Calculations on Ir1 Sc3 Si3 [C2/m] with DFT-r2SCAN yield a volume of 17 Å³ per atom.
Calculations on Na2AuSb [Cmcm] with r2SCAN+rVV10 yield a volume of 25 Å³ per atom. In experiments on it, the volume is 25.62 Å³/atom (diffraction).
Calculations on Ba1 K2 O12 Pu3 [P$\bar{1}$] with r2SCAN+U yield a volume of 17 Å³ per atom.
Calculations on Cu3 F12 Fe1 K2 [P$\bar{1}$] with r2SCAN+U yield a volume of 14 Å³ per atom.
With DFT-r2SCAN, we obtain for Cu1 Ge1 Se7 Tb3 [P6$_{3}$] a volume of 24 Å³ per atom.
Calculations on natrochalcite-type RbCu$_{2}$H$_{3}$Se$_{2}$O$_{10}$ with r2SCAN+U yield a volume of 12 Å³ per atom.
Calculations on Ca2 Ga6 In1 [P$\bar{3}$m1] with DFT-r2SCAN yield a volume of 21 Å³ per atom.
With DFT-r2SCAN, we obtain for Pd1 Rh3 Te6 [R3] a volume of 24 Å³ per atom.